DFT results

Calculations on the Ti-Ta-Mo compound TiTa₂Mo (Immm) with rMS-RPBEl yield a mean atomic volume of 17.0 Å3/atom.
With PET-MAD-S 1.6 (machine-learned potential), we obtain for the Ir-Sn compound IrSn₂ (Fm3̄m) (-0.8% biaxial strain parallel to (001)) a mean atomic volume of 21.4 Å3/atom. In experiments on unstrained IrSn2 (Fm-3m), the volume is 21.22 Å³/atom (diffraction).
With GGA-PBEsol, we obtain for Ru₆SiSb (P4/mmm) a density of electronic states g(E) within roughly 0.2 eV on either side of the Fermi level of 1.489 states/eV per atom and a highest spin moment of any atom of 0.007 Bohr magnetons.
With GGA-PBEsol, we obtain for Ca3Al3Si2NbO14 (P321) (remark: without LO-TO splitting) a maximum zone-center phonon frequency (no LO-TO splitting) of 974 cm^-1.